1. cubic Cu₃Ge [Pm3̄m, No. 221]: HSE12s DOS within ~0.2 eV of EF 0.236 states/eV per atom, average Fermi velocity 13.16 10⁵ m/s
2. tetragonal V₂ScLuO₈ [I4̄, No. 82]: PBEsol enthalpy of formation -2.97 eV atom⁻¹
3. monoclinic ordered Zr₀.₅Ti₀.₅Te₂ [P2/m, No. 10]: r2SCAN+D3(BJ) (remark: without LO-TO splitting) highest Γ-point phonon frequency 250 1/cm
4. ZrCu2In [Fm-3m]: WC DOS within ~0.2 eV of EF 0.340 states/eV per atom, average Fermi velocity 6.799 10⁵ m/s
5. tetragonal NiRuGe₂ [P4/mmm, No. 123]: PBEsol DOS within ~0.2 eV of EF 0.507 states/eV per atom, average Fermi velocity 4.234 10⁵ m/s, GH 46.81 GPa, aggregate Young's modulus Y (VRH) 130.0 GPa, stiffness matrix element C11 283.0 GPa, stiffness matrix element C12 143.1 GPa
6. tetragonal ordered CdS₀.₂₅Te₀.₇₅ [I4̄2m, No. 121]: HSE06 calculated energy band gap 1.50 eV
7. NiAg4Sn [C2/m], on the lattice of PdAg4Sn: PBEsol DOS within ~0.2 eV of EF 0.442 states/eV per atom
8. tetragonal KGeO₃ [P4mm, No. 99]: PBEsol (remark: without LO-TO splitting) highest Γ-point phonon frequency 752 1/cm
9. tetragonal AuAgBeGeS₄ [I4̄, No. 82]: r2SCAN V/N 19.6 Å³/atom
10. Zr3S3Se2Te [P3m1], -2.4% biaxial strain in the (0001) plane, other dimensions held: rVV10 minimum optical phonon frequency ω_min at the Γ point (imaginary modes negative) 24.57 1/cm
11. tetragonal VZrSb [I4/mmm, No. 139]: HSE12s minimum optical phonon frequency ω_min at the Γ point (imaginary modes negative) 83.65 1/cm
12. rhombohedral Al₂In₃Sb₂As₃ [R3m, No. 160], under uniaxial strain of +1% in the [11̄00] direction: HSE06 calculated minimum direct band gap 0.184 eV, energy difference ΔE with respect to the unstrained lattice 0.814 meV per atom, applied uniaxial stress (σ > 0 for tension) 0.884 GPa
13. orthorhombic Al₂CuCo [Imm2, No. 44]: r2SCAN minimum optical phonon frequency ω_min at the Γ point (imaginary modes negative) 154.0 1/cm
14. hexagonal Mg₃BN₃: rVV10 calculated energy band gap 1.30 eV
15. cubic HfK₂TeO₆ [Fm3̄m, No. 225], under uniaxial strain of -1.2% in the [001] direction: HSE06 calculated energy band gap 4.42 eV
16. TaNb2CN2 [Amm2]: PET-OMat-S (machine-learned potential) (remark: without LO-TO splitting) highest Γ-point phonon frequency 631 1/cm
17. scheelite-type MoPbO₄, under an applied pressure of 6 GPa: r2SCAN (remark: without LO-TO splitting) highest Γ-point phonon frequency 895 1/cm; vs observed: MoPbO4 (tetragonal wulfenite, I41/a) at ambient pressure: highest zone-centre phonon = 876 cm⁻¹ (powder, Raman spectroscopy)
18. ScIr2NiB [P4/mmm]: LDA V/N 12.9 Å³/atom
19. rhombohedral In₂CdSiO₆ [R3, No. 146]: PBEsol calculated energy band gap 1.36 eV
20. MgTe [F-43m]: rMS-RPBEl V/N 35.0 Å³/atom; vs observed: MgTe (P63mc): volume = 32.42 Å³/atom (diffraction)
21. hexagonal ordered GaTe₀.₅S₀.₅ [P6₃mc, No. 186], (0001) biaxial strain, ε∥ = +2.4%, ε⊥ = 0: HSE06+D3 minimum optical phonon frequency ω_min at the Γ point (imaginary modes negative) 15.14 1/cm
22. monoclinic SnBa₄SiS₈ [Pm, No. 6]: MS1 V/N 29.4 Å³/atom
23. orthorhombic Pd₅Mg [Cmmm, No. 65], -1.2% (001) biaxial strain: HISS calculated energy band gap 0.00 eV
24. Sc2ZnAl3 [P63/mmc]: HSE06 bulk modulus B0 89 GPa